Simulation summary

Q: What does r²SCAN+D3(BJ) give for CH$_7$B$_3$O (P$\bar{1}$)?
A: The mean atomic volume is 10 Å³/atom.

Q: What does HSE03 give for TiAgCu2 (Pmm2)?
A: The DOS near E$_F$ (about ±0.2 eV) is 0.449 states/eV per atom.

Task: estimate the GGA-PBEsol result for CaGa2Te4 (P-42m).
Answer: mean atomic volume 36 Å³/atom

Task: estimate the r²SCAN result for SrMnAl3 (Pm-3m).
Answer: Voigt–Reuss–Hill shear modulus 44.71 GPa, aggregate Young's modulus Y (VRH) 111.8 GPa, elastic stiffness constant C$_{11}$ 216.6 GPa, elastic stiffness constant C$_{12}$ 3.76 GPa, elastic stiffness constant C$_{44}$ 22.76 GPa and Poisson's ratio from the Hill-averaged bulk and shear moduli 0.251

Task: estimate the r²SCAN+rVV10 result for Nb2ReSe4Te2 (P3m1).
Answer: formation energy -0.6 eV per atom

Task: estimate the evGW0@PBEsol result for monoclinic aluminum orthoniobate (+1.5% uniaxial strain parallel to [010]).
Answer: calculated bandgap energy 6.1 eV

Q: What does r²SCAN give for wolframite nickel tungsten oxide (biaxially strained by +1% in the (010) plane)?
A: The max. atomic spin moment m$_s$ is 1.670 μ_B, the median energy of optical transitions is 5.748 eV, the strain energy per atom is 1.726 meV/atom and the mean in-plane stress σ$_∥$ (positive = tensile) is 2.862 GPa.
As measured, NiWO4 (P2/c) has an ordered moment of 2.25 μB (for Ni, by neutron diffraction, on a single crystal).

Task: estimate the LDA result for Ag$_2$AuCu$_5$ (Amm2).
Answer: formation energy 0.0 eV per atom

Q: What does HSE06+D3 give for C2P4O4Se3 (C2/c)?
A: The calculated bandgap energy is 1.5 eV.

Task: estimate the GGA-PBEsol result for CaCu6Ga2 (P4/mmm).
Answer: formation energy -0.1 eV per atom

Task: estimate the r²SCAN+D3(BJ) result for SiNH$_6$F (R3m) (remark: doubtful: two programs disagree under rev-vdW-DF2).
Answer: mean atomic volume 10 Å³/atom

Task: estimate the HSE12s result for Sr$_2$AgBi (P4/mmm) (initial space group P4/mmm, form 1).
Answer: calculated bandgap energy 0.0 eV

Q: What does optB86b-vdW give for TaRu (Imma)?
A: The DOS near E$_F$ (about ±0.2 eV) is 0.659 states/eV per atom and the ⟨v$_F$⟩ is 4.086 10⁵ m/s.

Q: What does SevenNet-0 (machine-learned potential) give for Ti$_2$Ta$_2$Nb$_2$C$_3$ (C2/m) ((001) biaxial strain, ε$_∥$ = +1.5%, ε$_⊥$ = 0)?
A: The strain energy per atom is 8.466 meV/atom and the mean in-plane stress σ$_∥$ (positive = tensile) is 6.243 GPa.

Q: What does PBEsol+DMFT give for RuTiTaO$_6$ (P4$_2$nm) (biaxially strained by -1.5% in the (001) plane)?
A: The maximum long-time d-shell magnetic moment in the paramagnetic phase is 0.910 μ_B and the maximum equal-time d-shell moment is 1.404 μ_B.

Q: What does r²SCAN give for K2CdSiTe4 (Fmm2)?
A: The orientationally averaged effective hole mass (harmonic average) is 0.647 m₀ and the E − E(I$\bar{4}$2m order, 100% unlike pairs) is 32.46 meV/atom.

Q: What does r²SCAN give for TiNb$_5$NiPt (Pmm2) (biaxially strained by +0.75% in the (100) plane)?
A: The DOS near E$_F$ (about ±0.2 eV) is 0.774 states/eV per atom, the strain energy per atom is 2.334 meV/atom and the mean in-plane stress σ$_∥$ (positive = tensile) is 3.000 GPa.

Q: What does HSE give for Y$_3$RuSn$_3$Ge$_2$ (P$\bar{6}$2m) (-0.75% uniaxial strain parallel to [1$\bar{1}$00])?
A: The DOS near E$_F$ (about ±0.2 eV) is 0.413 states/eV per atom, the strain energy per atom is -0.840 meV/atom and the uniaxial stress (+ tensile, − compressive) is 0.906 GPa.

Task: estimate the GGA-PBEsol result for TiMnRh2 (P4/mmm) (remark: not the ground state).
Answer: lowest q = 0 optical phonon frequency ν$_{opt}$ (minus sign if imaginary) 147.2 1/cm

Task: estimate the evGW@r²SCAN result for ordered GaSe$_{0.5}$S$_{0.5}$ (Cm) (remark: doubtful: the step to a band edge, which was taken from another method's bands, may not hold here).
Answer: calculated bandgap energy 2.6 eV

Task: estimate the HSE result for ReSTe (F$\bar{4}$3m) (biaxially strained by +1% in the (111) plane).
Answer: calculated minimum direct band gap 1.010 eV

Task: estimate the r²SCAN+rVV10 result for BaCoF$_6$ (R$\bar{3}$m).
Answer: max. atomic spin moment m$_s$ 3.474 μ_B

Task: estimate the LDA result for TlCoCl$_3$ (thallium cobalt trichloride) (P6$_3$/mmc) (parallel (FM) spin order).
Answer: total magnetic moment per atom 0.6 μB per atom

Q: What does GGA-PBEsol give for K$_2$In (P6/mmm)?
A: The mean atomic volume is 39 Å³/atom.

Q: What does HSE give for Li$_3$NbS$_2$Se$_2$ (Cc) (ordered, space group Cc, 53% unlike pairs)?
A: The ρ is 2.372 g/cm^3, the mean nearest-neighbour (NN) spacing is 2.383 Å, the length of lattice vector a is 14.87 Å, the lattice parameter b is 8.727 Å, the unit-cell edge length c is 8.734 Å and the lattice angle β of the conventional cell is 123.9 degrees.

Q: What does GGA-PBEsol give for IrRh$_3$Ni$_{12}$ (Imm2)?
A: The formation energy is 0.4 eV per atom.

Task: estimate the r²SCAN result for VAu$_4$ (C2/m) (biaxially strained by +1% in the (100) plane).
Answer: total magnetic moment per atom 0.0 μB per atom
Experiment gives unstrained VAu4 (I4/m) a saturation moment per atom of 0.2 μB (0 K, approximate value, ordered alloy).

Q: What does HSE give for AsSO (I4/mmm) (remark: doubtful: it includes the strain energy of another functional's geometry)?
A: The formation energy is -0.3 eV per atom.

Q: What does r²SCAN+D3(BJ) give for C16H11BrO (P21/c) (remark: doubtful: the cell isn't fully relaxed)?
A: The calculated bandgap energy is 2.0 eV.

Q: What does PET-MAD-S 1.6 (machine-learned potential) give for ordered InP$_{0.6}$Sb$_{0.4}$ (Imm2) (biaxially strained by +1.5% in the (001) plane)?
A: The strain energy per atom is 2.832 meV/atom and the mean in-plane stress σ$_∥$ (positive = tensile) is 1.014 GPa.

Q: What does BEEF-vdW give for Fe$_7$Ni$_2$ (P$\bar{3}$m1) (biaxially strained by +3.6% in the (0001) plane)?
A: The DOS near E$_F$ (about ±0.2 eV) is 1.043 states/eV per atom, the spin polarization ratio near the Fermi energy is -70.38 % and the max. atomic spin moment m$_s$ is 2.695 μ_B.

Q: What does MS1 give for Y$_3$VO$_6$ (R3)?
A: The max. atomic spin moment m$_s$ is 1.851 μ_B.